First-principles data

compound  symmetry  system  method  remark  result  experiment
rhombohedral ordered InP₀.₅Sb₀.₅  R3m, rhombohedral  -2.4% uniaxial deformation along [11̄00]  PBE  -  average transverse strain 0.674 %  -
molybdenum disulfide (MoS₂)  -  sheet, biaxial in-plane strain ε = +1%  PBEsol  -  mean distance to the closest neighbouring atom 2.398 Å; vertical distance between the top and bottom atoms 3.098 Å; minimum first-shell distance around Mo 2.398 Å; largest Mo–ligand distance in the first coordination shell 2.398 Å  -
KLiTaNbS6  R3  -  SevenNet-0+D3(BJ) (machine-learned potential)  -  single-crystal elastic constant C11 54.70 GPa; single-crystal elastic constant C12 52.71 GPa; single-crystal elastic constant C13 29.73 GPa; single-crystal elastic constant C33 57.51 GPa; single-crystal elastic constant C44 -18.45 GPa  -
orthorhombic ordered Ga₀.₅Al₀.₅BN₂  Amm2, orthorhombic  +2% uniaxial deformation along [100]  PBEsol  -  volume per atom 8.3 Å³/atom  -
L12 AuCu₃  Pm3̄m, cubic  -  PBEsol  -  formation energy -0.05 eV per atom  formation enthalpy = -26.8 kJ/mol (L12)
tetragonal PdAg₃  I4/mmm, tetragonal  -1.5% uniaxial deformation along [001]  PET-OMat-S (machine-learned potential)  without LO-TO splitting  highest optical phonon frequency at Γ 176 cm⁻¹  -
Ti4CN2  I4/mmm  -  PET-MAD-S 1.6 (machine-learned potential)  -  lowest zone-centre optic mode frequency (negative when imaginary) 233.9 cm⁻¹  -
Ge2SSe  R-3m  -  r2SCAN  -  volume per atom 20.9 Å³/atom  -
rhombohedral SiRu  R3̄m, rhombohedral  -  SevenNet-0 (machine-learned potential)  -  volume per atom 13.7 Å³/atom  -
hexagonal ordered W₀.₅Mo₀.₅S₂  P6̄m2, hexagonal  (0001) in-plane biaxial strain of +2.4%  PBE+D3(BJ)  doubtful  low-frequency dielectric constant 12.6  -
cubic SrSnO3  Pm-3m  -  PBE  doubtful  hole eff. mass (directional harmonic avg.) 1.040 mₑ  -
tetragonal ordered Mg₀.₇₅Zn₀.₂₅O  P4/mmm, tetragonal  at 2.5 gigapascals  MACE-MPA-0+D3(BJ) (machine-learned potential)  without LO-TO splitting  highest optical phonon frequency at Γ 577 cm⁻¹  -
trigonal Co₂ZrSi₆  P3̄m1, trigonal  -  PBE  -  mass density 4.729 g/cm3; mean distance to the closest neighbouring atom 2.342 Å; cell parameter a 3.690 Å; lattice parameter c 11.24 Å; average of the 8 shortest interatomic distances from the Zr site 2.825 Å  -
KCuH2O2  C2  -  r2SCAN  doubtful  hole eff. mass (directional harmonic avg.) 8.846 mₑ  -
orthorhombic ordered W₀.₇₅Mo₀.₂₅S₂  Pmm2, orthorhombic  -1.5% (010) biaxial strain, out-of-plane dimension fixed  HSE06@PBE  -  computed direct band gap 1.834 eV  W0.75Mo0.25S2 (alloy, P63/mmc): optical gap = 1.9 eV (1 layer, reflectance contrast at room temperature)
trigonal SnGeSbGaSe₅  P3m1, trigonal  -  r2SCAN+rVV10  doubtful: it includes the strain energy of another functional's geometry  formation energy -0.31 eV per atom  -
monoclinic CoPtSi₂  P2₁, monoclinic  -  PBE  -  formation energy -0.43 eV per atom  -
cubic Co₂RuAl  Fm3̄m, cubic  -  PET-OMat-S (machine-learned potential)  -  Hill shear modulus 57.25 GPa; modulus of elasticity (Hill average) 155.8 GPa; single-crystal elastic constant C11 205.2 GPa; single-crystal elastic constant C12 177.2 GPa; single-crystal elastic constant C44 131.2 GPa; Hill-averaged Poisson ratio 0.361  -
hexagonal Nb₅P₆  P6₃/mcm, hexagonal  -  r2SCAN  -  mass density 5.771 g/cm3; mean distance to the closest neighbouring atom 2.506 Å; cell parameter a 6.081 Å; lattice parameter c 11.69 Å; average of the 6 shortest interatomic distances from the P site 2.602 Å  -
trigonal Al₂GaP₂As  P3m1, trigonal  (101̄0) in-plane biaxial strain of +3%  PBE  -  hole eff. mass (directional harmonic avg.) 0.185 mₑ; strain energy 18.06 meV/atom; half-trace of the in-plane stress tensor (compression negative) 4.325 GPa  -
AlGaPAs  Pm  -  PBEsol  -  computed direct band gap 1.326 eV  -
cubic Ag₃Zn  Pm3̄m, cubic  -  PET-OMAD-S (machine-learned potential)  -  lowest zone-centre optic mode frequency (negative when imaginary) 106.6 cm⁻¹  -
monoclinic ordered Zr₀.₅Ti₀.₅GeSi  C2, monoclinic  -  PBEsol  -  formation energy -0.58 eV per atom  -
LaGaAs  I-4m2  -1% biaxial strain in the (100) plane  PBEsol  -  lattice parameter c 16.07 Å; mass density 6.877 g/cm3; mean distance to the closest neighbouring atom 2.705 Å; minimum first-shell distance around As 2.453 Å; largest As–ligand distance in the first coordination shell 2.456 Å; relative change in the (100) interplanar spacing 1.429 %  -
trigonal ScYAl₂O₆  P3̄m1, trigonal  at 10 gigapascals  HSE06  -  computed direct band gap 6.154 eV  -
HgSnSe2  R-3m  -  MACE-MPA-0 (machine-learned potential)  -  volume per atom 25.9 Å³/atom  -
ZnSiN2  R-3m  -3% biaxial strain in the (0001) plane  PBE  -  lowest zone-centre optic mode frequency (negative when imaginary) 86.23 cm⁻¹; mean electronic dielectric constant ε_∞ 6.729; static refractive index n(0) averaged over directions 2.594; n_e − n_o 0.288  ZnSiN2 (Pna21): refractive index = 2.205 (film, at 676.4 nm, along c, TE max guided mode, assumed to be n_z)
cubic cuprous oxide (Cu₂O)  Pn3̄m, cubic  -  RPBE  -  volume per atom 14.0 Å³/atom  volume = 12.97 Å³/atom (diffraction)
cubic sodium oxide (Na₂O)  Pn3̄m, cubic  -  PBEsol  -  single-crystal elastic constant C11 27.10 GPa; single-crystal elastic constant C12 31.87 GPa; single-crystal elastic constant C44 14.48 GPa  -
cubic W₃Re  Pm3̄n, cubic  (001) in-plane biaxial strain of -1.5%  SevenNet-l3i5 (machine-learned potential)  -  volume per atom 15.8 Å³/atom  -
monoclinic ordered Sn₀.₂₅Si₀.₇₅O₂  C2, monoclinic  at 9 gigapascals  HSE06@PBE  -  computed direct band gap 5.148 eV  -
hexagonal ordered InGa₀.₅Al₀.₅Se₃  P6̄m2, hexagonal  -  PBEsol  doubtful  Hill shear modulus 19.37 GPa; modulus of elasticity (Hill average) 52.83 GPa; single-crystal elastic constant C11 86.22 GPa; single-crystal elastic constant C12 69.23 GPa; single-crystal elastic constant C13 37.36 GPa; single-crystal elastic constant C33 122.2 GPa  -